DFT results

Formula, Space group, Case, observed, Theory, Remark, Result
Fe4CoPt3, I4/mmm, -, -, LDA, -, mean density of states in a window of roughly ±0.2 eV centred on EF 0.905 states/eV per atom; DOS spin polarization near EF -44.04 %; maximum site-projected spin moment 2.741 Bohr magnetons
L10 FePd, -, at p = 5 GPa, "FePd (P4/mmm) at ambient pressure: ordered moment = 3.01 μB (for Fe, extrapolated from room temperature to 0 K, by neutron diffraction)", PBE, -, mean density of states in a window of roughly ±0.2 eV centred on EF 0.661 states/eV per atom; mean carrier speed at the Fermi energy 4.623 10⁵ m/s; DOS spin polarization near EF -58.20 %; maximum site-projected spin moment 2.993 Bohr magnetons
Sr2ZrFeO6, Fm-3m, -, -, r2SCAN, -, mean density of states in a window of roughly ±0.2 eV centred on EF 0.379 states/eV per atom; DOS spin polarization near EF -99.99 %; maximum site-projected spin moment 1.767 Bohr magnetons
CsGaCuAs2, P-4m2, -, -, PBEsol+SOC, doubtful, mean density of states in a window of roughly ±0.2 eV centred on EF 0.212 states/eV per atom